First-principles data

HgCdSBr (Cmmm) by SCAN → volume 27.4 Å³ per atom
crednerite CuMnO2 by PBE+D3 → energy of formation -1.19 eV per atom
cubic barium tin oxide (Pm-3m, cubic) by vdW-DF2 → longitudinal speed of sound 5.87 km/s, transverse speed of sound 3.53 km/s, Debye temperature 467 K [experimental value: longitudinal speed of sound = 6.373 km/s (cubic, ceramic, about 95% dense, ultrasonic pulse-echo), transverse speed of sound = 3333 m/s (cubic perovskite), Debye temperature = 497 K (cubic, single crystal, calorimetric)]
Si (elemental silicon) by DFT (LDA) → longitudinal speed of sound 8.73 km/s, transverse speed of sound 5.16 km/s, Debye temperature 628 K [experimental value: longitudinal speed of sound = 8600 m/s, transverse speed of sound = 5.34 km/s, Debye temperature = 645 K (single crystal, 280 K)]
TiOBr (titanium(III) oxybromide) (Pmmn, orthorhombic) by PBE0 → calculated least direct gap 3.11 eV [experimental value: band gap = 1.65 eV (bulk)]
copper metaborate CuB2O4 by r2SCAN0 → calculated least direct gap 5.39 eV [experimental value: optical gap = 3.8 eV (onset of charge-transfer absorption; weaker crystal-field absorption at 1.35-2.5 eV)]
BaO12Sm2Ti4 (Pm, monoclinic) by DFT (LDA) → volume 11.7 Å³ per atom
ottemannite ditin trisulfide by DFT-r2SCAN → volume 24.9 Å³ per atom [experimental value: volume = 23.28 Å³/atom (diffraction)]
rock-salt calcium monoselenide (Fm-3m, cubic) by BLYP → isotropic shear modulus 30.8 GPa, isotropic Young's modulus 75.0 GPa, isotropic Poisson's ratio 0.219, elastic constant C11 92.4 GPa, elastic constant C12 20.5 GPa, elastic constant C13 20.5 GPa
CuSO4·5H2O (P-1) by DFT-r2SCAN → spin moment of Cu 0.77 μB
α-quartz-type gallium orthoarsenate by PBE0 → volume 14.3 Å³ per atom [experimental value: volume = 13.61 Å³/atom (173 K, diffraction)]
CoCO3 (cobalt(II) carbonate) (R-3c, rhombohedral) by PBE+U, Reuss's bound, as under hydrostatic pressure → bulk modulus 109 GPa [experimental value: bulk modulus = 125 GPa]